DFT results

HSE gives WSnSe2Te2 [P3m1, No. 156] a density of states within about 0.2 eV of the Fermi level of 0.237 states/eV per atom.
GGA-PBEsol predicts that the V-Co-Zn compound VCo3Zn2 [P4/mmm, No. 123] has a bulk modulus of 205 GPa.
GGA-PBEsol predicts that Mg5SSe4 [Immm, No. 71] (uniaxial strain ε = +1.2% along [010]) has a volume of 19.8 Å³/atom.
r²SCAN+rVV10 predicts that calcium ferrate(VI) [I4_1/a, No. 88] has a formation energy of -1.85 eV/atom.
HSE predicts that the Ta-Pd-Ni compound TaPd2Ni [P4/mmm, No. 123] (-2.4% (001) biaxial strain) has a calculated band gap of 0.00 eV.
HSE12s gives Mg4HgSSe4 [R3m, No. 160] an electron effective mass of 0.18 m_e.
r²SCAN predicts that AlGa3As3N [Pmm2, No. 25] (lattice parameters set to Ga3AlP3N values) has a mean distance to the nearest neighbour of 2.154 Å and a mean distance from the As site to its 4 nearest neighbours of 2.358 Å.
GGA-PBEsol gives the zirconium selenide ZrSe [P4/nmm, No. 129] a density of 7.184 g/cm³, a mean distance to the nearest neighbour of 2.718 Å, a lattice constant a of 3.621 Å, a lattice constant c of 6.000 Å and a mean distance from the Se site to its 6 nearest neighbours of 2.812 Å.
GGA-PBEsol gives the magnesium zinc telluride MgZnTe2 [I-42d, No. 122] (+0.5% (110) biaxial strain) a volume of 30.7 Å³/atom.
HSE predicts that kesterite-type copper zinc germanium sulfide (+1.5% (110) biaxial strain) has a volume of 19.3 Å³/atom.
GGA-PBEsol gives niobium arsenide [I4_1md, No. 109] a volume of 17.2 Å³/atom. In the lab, it shows a volume of 17.39 Å³/atom (diffraction).
GGA-PBEsol gives the Ta-Pt-Pd compound Ta2PtPd [Cmmm, No. 65] ((001) plane strained biaxially by +1.5%, remaining dimensions unchanged) (remark: without LO-TO splitting) a highest zone-center phonon of 187 cm-1.
rVV10 gives chromium silicon telluride [R-3, No. 148] a lowest optical phonon at the zone centre (negative if imaginary) of 76.64 cm⁻¹.
r²SCAN gives the Zr-Ti-Ag-Pd compound Zr6Ti4AgPd [I4/mmm, No. 139] a volume of 19.9 Å³/atom.
r²SCAN gives the lead germanide PbGe3 [R-3m, No. 166] a formation energy of 0.16 eV/atom.
HSE gives the Hf-Nb-Cu compound HfNbCu [P4/nmm, No. 129] a density of states within about 0.2 eV of the Fermi level of 0.640 states/eV per atom, a shear modulus (Hill average) of 55.33 GPa, a Young's modulus (Hill average) of 146.5 GPa, an elastic constant C11 of 207.2 GPa, an elastic constant C12 of 93.36 GPa and an elastic constant C13 of 103.9 GPa.
GGA-PBEsol predicts that InSn [P4/mmm] has a lowest optical phonon at the zone centre (negative if imaginary) of 30.86 cm⁻¹.
OFR2 predicts that L21 SnCo2Mn (uniaxial strain ε = +3% along [110]) has a density of states within about 0.2 eV of the Fermi level of 0.377 states/eV per atom, a mean Fermi velocity of 4.980 10⁵ m/s, a spin polarisation near the Fermi level of 63.32 % and a largest spin moment on one atom of 3.287 μB. Experimentally, unstrained SnCo2Mn (L2_1, Fm-3m) has an ordered moment of 4 μB (for Mn).
GGA-PBEsol gives CsBrF2 [Pnnm, No. 58] (at 4 GPa) a volume of 21.3 Å³/atom.
SevenNet-0 (machine-learned potential) gives the Rh-Ni-Ag compound RhNiAg4 [Pmmm, No. 47] (lattice parameters set to RhPdAg4 values) (remark: without LO-TO splitting) a highest zone-center phonon of 168 cm-1.
GGA-PBEsol gives the strontium magnesium zinc silicide SrMgZn2Si2 [P-3m1, No. 164] a bulk modulus of 59 GPa.
GGA-PBEsol predicts that Sr2Sc2Si2O [I4/mmm] (on the lattice of Ca2Sc2Si2O) has a calculated band gap of 0.00 eV.
SOGGA11 gives B3N2P [Imm2, No. 44] (remark: without LO-TO splitting) a highest zone-center phonon of 995 cm-1.
GGA-PBEsol predicts that the vanadium zirconium tantalum germanide VZrTa2Ge2 [I4mm, No. 107] has a volume of 17.1 Å³/atom.
GGA-PBEsol predicts that the Ba-Mg-Au-Ga compound BaMgAu2Ga2 [P-3m1, No. 164] (remark: doubtful) has a Drude plasma energy (along c) of 1.257 eV and a resistivity times mean free path, ρλ (along c) of 139.7 10⁻¹⁶ Ω m².
MACE-MPA-0 (machine-learned potential) gives calcium metavanadate [C2/m, No. 12] (uniaxial strain ε = +1% along [001]) (remark: doubtful: it relaxed to a cell whose proportions differ from the given one's by over 8%) a volume of 16.2 Å³/atom.
mBJ gives AgCd2GaTe4 [I-42m] (-0.5% biaxial strain in the (001) plane) a calculated smallest direct gap of 1.434 eV.
GGA-PBEsol predicts that Na2GeMoN4 [I-4, No. 82] (uniaxial strain ε = -1.6% along [001]) has an energy relative to the unstrained cell of 0.585 meV/atom and a uniaxial stress, positive in tension of -0.814 GPa.
rev-vdW-DF2 gives 1T-tantalum diselenide [P-3m1, No. 164] (uniaxial strain ∥ [1-100]: +2%, transverse dimensions constant) a lowest optical phonon at the zone centre (negative if imaginary) of 145.2 cm⁻¹.
PET-OMAD-S (machine-learned potential) gives the Li-V-Pd compound LiVPd2 [P4/mmm, No. 123] a volume of 13.4 Å³/atom.
HSE gives Mo2SSe3 [C2/m, No. 12] (lattice parameters set to Zr2SSe3 values) a largest spin moment on one atom of 1.918 μB.
PET-MAD-S 1.6 (machine-learned potential) predicts that the Hf-Al compound HfAl5 [Cmmm, No. 65] has a lowest optical phonon at the zone centre (negative if imaginary) of 143.9 cm⁻¹.